| Formula | Symmetry | Case | Theory | Remark | Result | experiment |
|---|---|---|---|---|---|---|
| ZrTiSi₂ | - | slab model of the (100) surface, ≈7-Å-thick layer with the outermost Ti substituted by Co, indices in the ordered crystal's lattice basis | RPBE | - | WF 4.03 eV | - |
| Al₄HfZrC₅ | No. 160 | neutral Al vacancy (site 1 of 4), 33-atom host supercell, chemical potentials taken from the elemental phases | PET-OMAD-S (machine-learned potential) | - | formation enthalpy 6.40 eV | - |
| Ru₃Al | No. 225 | neutral Ru vacancy (next to 4 Al and 4 Ru), 32-atom supercell, Al-rich conditions | r2SCAN | doubtful: it includes the strain energy of another functional's geometry | formation enthalpy 0.09 eV | - |
| TiO2-II | Pbcn | - | rigid-ion Morse (force field) | - | atomic volume 10.4 Å^3/atom | TiO2 (P42/mnm): volume = 10.38 Å³/atom (diffraction) |
| Li₂ZnGe (110) | No. 216 | film 10.8 angstroms in thickness | PBEsol | - | density of states within about 0.2 eV of the Fermi energy 0.153 states/eV per atom | - |
| W₂MoGeSi₅ (010) | No. 8 | film 9.1 angstroms in thickness | r2SCAN | - | surface energy γ 2.27 J/m^2 | - |
| HfZrCN | No. 31 | - | PBE | - | lowest Γ-point phonon frequency excluding acoustic modes (imaginary reported as negative) 115.6 cm-1 | - |
| TaNbN (11-20) | No. 156 | film 6.2 angstroms in thickness | PW91 | - | theoretical band gap 0.00 eV | - |